KSb in P21/c was studied in revPBE+D3, where its cell length a equals 7.078 Å, its b equals 6.909 Å, its lattice constant c equals 13.235 Å and its unit cell parameter beta equals 115.39 deg. In experiments on it, a = 7.156, b = 6.917, c = 13.355 Å (diffraction, on the paper's own axes).
AgBiP2Se6 in R-3 was studied in GGA-PBE, where its cell length a equals 6.751 Å and its lattice constant c equals 45.170 Å. In experiments on it, a = 6.644, c = 39.636 Å (powder X-ray diffraction).
Within MS2, thorium oxytelluride in P4/nmm is found to have a cell length a of 4.114 Å and a lattice constant c of 7.495 Å. In the lab, ThOTe (P4/nmm) shows a = 4.12, c = 7.56 Å (PbFCl type, X-ray diffraction).
Within r2SCAN meta-GGA, V5Ge3 in I4/mcm is found to have a cell length a of 9.589 Å and a lattice constant c of 4.825 Å. Experiment gives V5Ge3 (I4/mcm) a = 9.566, c = 4.841 Å (polycrystal, powder X-ray diffraction).
sulvanite copper niobium selenide was studied in optB88-vdW, where its cell length a equals 5.680 Å. Experimentally, Cu3NbSe4 (P-43m) has a = 5.638 Å (X-ray diffraction).
Rb2Zn3(SeO3)4 in P21/c was studied in PBE0, where its cell length a equals 14.174 Å, its b equals 7.250 Å, its lattice constant c equals 15.056 Å and its unit cell parameter beta equals 95.13 deg.
rutile-type chromium dioxide was studied in PBE0, where its cell length a equals 4.364 Å and its lattice constant c equals 2.924 Å. Experiment gives CrO2 (P42/mnm) a = 4.41 Å.
Within rev-vdW-DF2, CaMgSi in Pnma is found to have a cell length a of 7.417 Å, a b of 4.408 Å and a lattice constant c of 8.263 Å. When CaMgSi (Pnma) is measured, a = 7.482, b = 4.432, c = 8.313 Å (on the paper's own axes).
AuTeI in P21/c was studied in optB88-vdW, where its cell length a equals 7.266 Å, its b equals 7.731 Å, its lattice constant c equals 7.449 Å and its unit cell parameter beta equals 105.95 deg. In experiments on it, a = 7.313, b = 7.624, c = 7.255 Å (crystal structure determination, on the paper's own axes).
Pd2ZrGa in Fm-3m was studied in r2SCAN meta-GGA, where its cell length a equals 6.413 Å. Measurements on Pd2ZrGa (Fm-3m) find a = 6.375 Å (polycrystal, powder XRD).
Within r2SCAN+rVV10, In2BP3O12 in P63/m is found to have a cell length a of 8.147 Å and a lattice constant c of 7.768 Å. Measurements on it find a = 8.17, c = 7.737 Å (293 K, diffraction).
Within B3LYP, C15 ZrFe2 in Fd-3m is found to have a cell length a of 7.242 Å. In the lab, it shows a = 7.05 Å (C15).
zinc-blende gallium antimonide in F-43m was studied in GGA-PBEsol, where its cell length a equals 6.113 Å. As measured, it has a = 6.096 Å (zincblende, 300 K).
spinel cadmium chromite was studied in B3LYP, where its cell length a equals 8.679 Å. As measured, it has a = 8.596 Å (cubic spinel, powder, 300 K, X-ray diffraction).
monoclinic tungsten dioxide was studied in RPBE, where its cell length a equals 5.649 Å, its b equals 4.967 Å, its lattice constant c equals 5.741 Å and its unit cell parameter beta equals 120.84 deg. Experiment gives it a = 5.557, b = 4.899 Å (single crystal, 104 K, synchrotron single-crystal X-ray diffraction, on the paper's own axes).
IrSe2 in Pnma was studied in OFR2, where its cell length a equals 21.019 Å, its b equals 3.752 Å and its lattice constant c equals 5.947 Å. In experiments on IrSe2 (Pnma), a = 20.94, b = 3.74, c = 5.93 Å (diffraction, on the paper's own axes).
Within BEEF-vdW, niobium triselenide in P21/m is found to have a cell length a of 10.519 Å, a b of 3.520 Å, a lattice constant c of 16.044 Å and a unit cell parameter beta of 109.40 deg.
Li3Al2 in R-3m was studied in GGA-PBE, where its cell length a equals 4.458 Å and its lattice constant c equals 14.054 Å. When it is measured, a = 4.482, c = 14.18 Å (powder X-ray diffraction).
FeV2O4 in Fd-3m was studied in vdW-DF-cx, where its cell length a equals 8.323 Å. In the lab, it shows a = 8.485 Å (cubic).
Within AM05, rock-salt YbS in Fm-3m is found to have a cell length a of 5.472 Å. Measurements on YbS (Fm-3m) find a = 5.68 Å.
pyrite-type ruthenium dioxide was studied in r2SCANh, where its cell length a equals 4.853 Å. As measured, it has a = 4.859 Å (time-of-flight neutron powder diffraction).
Nb3Se5Cl7 in P21/m was studied in r2SCAN+D3, where its cell length a equals 7.631 Å, its b equals 12.663 Å, its lattice constant c equals 8.104 Å and its unit cell parameter beta equals 106.83 deg.
Within vdW-DF-cx, sulvanite copper niobium sulfide is found to have a cell length a of 5.432 Å. In the lab, Cu3NbS4 (P-43m) shows a = 5.5 Å (294 K, diffraction).
Within vdW-DF-cx, bowieite (rhodium(III) sulfide) is found to have a cell length a of 8.455 Å, a b of 5.985 Å and a lattice constant c of 6.122 Å. In the lab, Rh2S3 (Pbcn) shows a = 8.462, b = 5.985, c = 6.138 Å (diffraction, on the paper's own axes).
Within r2SCANh, cubic magnesium stannide is found to have a cell length a of 6.746 Å. As measured, it has a = 6.76 Å (cF12).
Within BLYP, InSb2Se4Br in C2/m (remark: it relaxed far from the starting structure) is found to have a cell length a of 29.327 Å, a b of 4.180 Å, a lattice constant c of 21.885 Å and a unit cell parameter beta of 141.65 deg. In the lab, it shows a = 20.772, b = 4.002, c = 11.939 Å (293 K, X-ray diffraction, on the paper's own axes).
Dy4GaSbS9 in Aea2 was studied in GGA-PBEsol, where its cell length a equals 13.343 Å, its b equals 13.609 Å and its lattice constant c equals 13.902 Å. When Dy4GaSbS9 (Aea2) is measured, a = 13.476, b = 13.81, c = 14.011 Å (293 K, diffraction, on the paper's own axes).
CaBi2 in Cmcm was studied in r2SCAN+D3, where its cell length a equals 4.723 Å, its b equals 17.155 Å and its lattice constant c equals 4.496 Å. Experimentally, it has a = 4.696, b = 17.081, c = 4.611 Å (orthorhombic ZrSi2 type, 300 K, powder XRD, on the paper's own axes).
CoB in Pnma was studied in rev-vdW-DF2, where its cell length a equals 5.144 Å, its b equals 3.059 Å and its lattice constant c equals 3.901 Å. When CoB (Pnma) is measured, a = 5.243, b = 3.037, c = 3.948 Å (diffraction, on the paper's own axes).
A15 V3Sn was studied in r2SCAN+D4, where its cell length a equals 5.010 Å. In the lab, it shows a = 4.94 Å (cubic).
sodium hexatitanate in C2/m was studied in BEEF-vdW, where its cell length a equals 15.297 Å, its b equals 3.749 Å, its lattice constant c equals 9.329 Å and its unit cell parameter beta equals 99.33 deg.
Within revPBE+D3, GdFeO3-type YTiO3 is found to have a cell length a of 5.681 Å, a b of 7.605 Å and a lattice constant c of 5.281 Å. As measured, it has a = 5.692, b = 7.623, c = 5.343 Å (290 K, X-ray diffraction, on the paper's own axes).